{"compound": "hexagonal Pt4EuB", "space_group": "P6/mmm", "method": "r2SCAN", "maximum magnetic moment on an individual atom [μ_B]": 6.68, "magnetic polarization J [T]": 0.79, "Fermi-level spin polarization magnitude [%]": 64, "E(lowest non-FM order) − E(FM) [meV per magnetic atom]": 5}
{"compound": "cubic BiNa2Sb", "space_group": "Fm-3m", "method": "r2SCAN", "mass per unit volume [g/cm^3]": 5.82, "E_hull (compound itself excluded from the hull) [meV/atom]": 137, "cohesive energy per atom [eV/atom]": 2.03, "total density of states (TDOS) at EF [per eV per atom]": 0.39}
{"compound": "cubic thorium monosulphide", "space_group": "Fm-3m", "method": "r2SCAN", "atomic volume [Å3/atom]": 23.4, "experiment": "volume 22.93 Å³/atom (diffraction)"}
{"compound": "hexagonal Be3Rh", "space_group": "P6_3/mmc", "method": "PBEsol", "mass per unit volume [g/cm^3]": 5.84, "total density of states (TDOS) at EF [per eV per atom]": 0.28}
{"compound": "orthorhombic CuLuSrTe3", "space_group": "Cmcm", "method": "r2SCAN", "high-frequency dielectric constant": 8.12, "wavenumber of the lowest optical phonon at the Γ point [cm⁻¹]": 34, "ω_max(Γ) with LO–TO splitting [cm⁻¹]": 165}
{"compound": "trigonal Cd2Hg2YCs", "space_group": "P-3m1", "method": "PBEsol", "ρ(300 K) [uOhm cm]": 68.6}
{"compound": "triclinic CsSbCO3F2", "space_group": "P1", "method": "G0W0@r2SCAN", "minimum direct band gap Eg (G0W0 on r2SCAN) [eV]": 7.23, "r2SCAN-based G0W0 direct–fundamental gap difference [eV]": 0.02}
{"compound": "beta-barium fluorozirconate", "method": "r2SCAN", "heat of formation [eV/atom]": -4.16}
{"compound": "rhombohedral magnesium carbodiimide", "space_group": "R-3m", "method": "r2SCAN+rVV10", "net spin moment [Bohr magnetons per atom]": 0.00}
{"compound": "Sr2YH7", "space_group": "Immm", "method": "rev-vdW-DF2", "mass per unit volume [g/cm^3]": 3.51}
{"compound": "Lu(BF4)F2", "space_group": "P21/m", "method": "HSE06", "computed smallest direct gap [eV]": 9.66}
{"compound": "orthorhombic Cu3AgBaS3", "space_group": "Cmcm", "method": "HSE06", "computed smallest direct gap [eV]": 1.73}